Computed values

At the HSE06 level, K4Tl4Al6Si6O24ClF [#195] (temperature: 300) shows a lattice part of the thermal conductivity parallel to c at 300 K (Boltzmann transport theory, HSE06 hybrid DFT) of 1.38 W m-1 K-1.
According to HSE06, CuIrO2 [#166] (temperature: 300) has a lattice part of the thermal conductivity parallel to c at 300 K (Boltzmann transport theory, HSE06 hybrid DFT) of 70.47 W m-1 K-1.
According to HSE06+D3, B2OS2 [P-3m1] (temperature: 300) has a lattice part of the thermal conductivity parallel to c at 300 K (Boltzmann transport theory, HSE06 hybrid DFT) of 6.95 W m-1 K-1.
At the HSE06 level, BaGa2SiS6 [#1] (temperature: 300) shows a lattice part of the thermal conductivity parallel to c at 300 K (Boltzmann transport theory, HSE06 hybrid DFT) of 0.85 W m-1 K-1.
At the HSE06 level, Be2SiO4 [R-3] (temperature: 300) shows a lattice part of the thermal conductivity parallel to c at 300 K (Boltzmann transport theory, HSE06 hybrid DFT) of 81.44 W m-1 K-1.
At the HSE06 level, Mg6TiO8 [#225] (temperature: 300) shows a lattice part of the thermal conductivity parallel to c at 300 K (Boltzmann transport theory, HSE06 hybrid DFT) of 11.47 W m-1 K-1.
At the HSE06 level, ScGaO3 [#185] (temperature: 300) shows a lattice part of the thermal conductivity parallel to c at 300 K (Boltzmann transport theory, HSE06 hybrid DFT) of 12.12 W m-1 K-1.
According to HSE06, Ta2O5 [Pmmn] (temperature: 300) has a lattice part of the thermal conductivity parallel to c at 300 K (Boltzmann transport theory, HSE06 hybrid DFT) of 18.73 W m-1 K-1. In the lab, Ta2O5 (phase not stated) shows a thermal conductivity of 0.12 W/(m K) (cross-plane, 0.5-2.0 um sputtered film on silicon).
At the HSE06 level, YGeAsO6 [P312] (temperature: 300) shows a lattice part of the thermal conductivity parallel to c at 300 K (Boltzmann transport theory, HSE06 hybrid DFT) of 11.97 W m-1 K-1.
At the HSE06 level, NaCuO [#139] (temperature: 300) shows a lattice part of the thermal conductivity parallel to c at 300 K (Boltzmann transport theory, HSE06 hybrid DFT) of 4.45 W m-1 K-1.
According to HSE06+D3, tin(IV) fluoride [#139] (temperature: 300) has a lattice part of the thermal conductivity parallel to c at 300 K (Boltzmann transport theory, HSE06 hybrid DFT) of 1.75 W m-1 K-1.
According to HSE06, chalcopyrite zinc germanium arsenide [#122] (temperature: 300) has a lattice part of the thermal conductivity parallel to c at 300 K (Boltzmann transport theory, HSE06 hybrid DFT) of 19.93 W m-1 K-1. In the lab, ZnGeAs2 (I-42d) shows a thermal conductivity of 11 W/(m K) (300 K).
At the HSE06 level, CuBe2BSe4 [#121] (temperature: 300) shows a lattice part of the thermal conductivity parallel to c at 300 K (Boltzmann transport theory, HSE06 hybrid DFT) of 18.80 W m-1 K-1.
According to HSE06, Si3As4 [#12] (temperature: 300) has a lattice part of the thermal conductivity parallel to c at 300 K (Boltzmann transport theory, HSE06 hybrid DFT) of 8.70 W m-1 K-1.
At the HSE06 level, Cs2MoSiN4 [#216] (temperature: 300) shows a lattice part of the thermal conductivity parallel to c at 300 K (Boltzmann transport theory, HSE06 hybrid DFT) of 7.17 W m-1 K-1.
At the HSE06 level, α-aluminum oxide (temperature: 300, grain: 20) shows a lattice part of the thermal conductivity parallel to c at 300 K (Boltzmann transport theory, HSE06 hybrid DFT) of 38.60 W m-1 K-1. When it is measured, the thermal conductivity is 33 W/(m K) (α, corundum, single crystal, along c, undoped).